DFT results

When Al<sub>2</sub>NP in Pmn2<sub>1</sub> (under biaxial strain of -1.5% in the (001) plane) is calculated with PET-OMAD-S (machine-learned potential), the mean atomic volume is 14.3 Å^3/atom. When NbCu in P4/mmm is calculated with BEEF-vdW, the mean atomic volume is 15.2 Å^3/atom. We ran DFT (PBEsol) on Hf<sub>2</sub>ZrTi<sub>3</sub>N<sub>6</sub> in C2/m (under 3 GPa pressure) and found that its mean atomic volume is 10.3 Å^3/atom. When GeSn2Te2Se in C2 is calculated with r2SCAN meta-GGA, the mean atomic volume is 29.9 Å^3/atom. When Sc<sub>3</sub>AlN<sub>4</sub> in Pm-3m (uniaxial strain ∥ [001]: -0.75%) is calculated with DFT (PBEsol), the mean atomic volume is 10.5 Å^3/atom. In the lab, NiFe (P4/mmm) shows a volume of 11.49 Å³/atom (diffraction). When NiFe in C2/m is calculated with SevenNet-0 (machine-learned potential), the mean atomic volume is 11.3 Å^3/atom. Experiment gives TlCl (Pm-3m) a volume of 29.68 Å³/atom (diffraction). We ran DFT (PBEsol) on B1 thallium monochloride and found that its mean atomic volume is 31.7 Å^3/atom. Measurements on Y3NiAl3Ge2 (P-62m) find a volume of 19.31 Å³/atom (diffraction). We ran MS2 on Y<sub>3</sub>NiAl<sub>3</sub>Ge<sub>2</sub> in P-62m and found that its mean atomic volume is 19.1 Å^3/atom. When CrB-type yttrium monosilicide in Cmcm (uniaxial strain ∥ [100]: +0.8%) is calculated with PET-OMat-S (machine-learned potential), the mean atomic volume is 21.8 Å^3/atom. We ran BEEF-vdW on ZrSe2 in Pbca and found that its mean atomic volume is 23.7 Å^3/atom. When stannite copper cadmium tin sulphide (uniaxial strain ∥ [001]: -1.2%) is calculated with r2SCAN meta-GGA, the mean atomic volume is 21.1 Å^3/atom. When Hf<sub>2</sub>Ge in I4/mcm (uniaxial strain ∥ [100]: +4.5%) is calculated with MS0, the mean atomic volume is 19.2 Å^3/atom. We ran r2SCAN meta-GGA on CoPt<sub>2</sub> in C2/m and found that its mean atomic volume is 14.1 Å^3/atom. We ran r2SCAN+SOC on In<sub>2</sub>Al<sub>2</sub>NP<sub>3</sub> in Pmm2 and found that its mean atomic volume is 20.0 Å^3/atom. In the lab, Ag3Mg (Pm-3m) shows a volume of 17.34 Å³/atom (diffraction). We ran r2SCAN meta-GGA on L12 Ag<sub>3</sub>Mg and found that its mean atomic volume is 17.5 Å^3/atom. Experiment gives Au3Cu (Pm-3m) a volume of 15.76 Å³/atom (diffraction). When Au<sub>3</sub>Cu in Pmm2 is calculated with r2SCAN meta-GGA, the mean atomic volume is 16.3 Å^3/atom.